DFT results

- Co2FePtNi4Pd4 (#1): DFT-HSE06 formation energy -0.3 eV per atom
- LaAlGeN2O2 (#156): DFT-PBEsol (remark: without LO-TO splitting) highest zone-center phonon frequency 959 cm⁻¹
- C6HI2N3O6 (#5): DFT (LDA) (remark: doubtful: it includes the strain energy of another functional's geometry) formation energy -0.2 eV per atom
- CsAuHgS2 (Cmme): MACE-MPA-0 (machine-learned potential) formation energy -0.5 eV per atom
- BaCu2O2 (#141), +1% equibiaxial strain in (001): DFT-r2SCAN (remark: doubtful) lattice constant c 9.976 Å, shortest distance from Ba to its first shell of neighbours 2.614 Å [observed: unstrained BaCu2O2 (I41/amd): a = 5.722, c = 10.064 Å (diffraction)]
- HfPd8 (#139): PBEsol+DMFT largest lasting moment of a d shell in the paramagnet 0.042 μB, largest instantaneous moment of a d shell 0.703 μB, mass enhancement of the quasiparticles 1.083
- Ta2SnO6 (#15), uniaxially strained by +2% along [010]: r²SCAN+D3(BJ)-ATM computed band gap 2.4 eV
- tausonite (strontium titanium oxide), +1.2% equibiaxial strain in (111): DFT-PBEsol (remark: without LO-TO splitting) highest zone-center phonon frequency 522 cm⁻¹ [observed: unstrained SrTiO3 (cubic perovskite, Pm-3m): highest zone-centre phonon 544 cm⁻¹ (single crystal, 300 K, infrared ellipsometry)]
- α-tetrafluoromethane: PBEsol+D3(BJ) computed band gap 10.7 eV
- TaCoNi2 (#123): BLYP volume 13 Å³ per atom
- HgPbF6 (R-3): DFT-HSE06 computed smallest direct gap 3.057 eV
- TiNbC (P3m1), P3m1 order with 25% unlike pairs: r²SCAN+rVV10 computed band gap 0.0 eV
- AsOF (#4): AK13 computed band gap 4.8 eV
- Fe5Ni6Sn (#12): DFT-PBEsol net magnetic moment 1.3 μB per atom
- LaCu2Ga2 (#129): AM05+U+SOC density of states within about 0.2 eV of the Fermi level 0.672 states/eV per atom
- NbSnPtSe6 (#146): rVV10 formation energy -0.4 eV per atom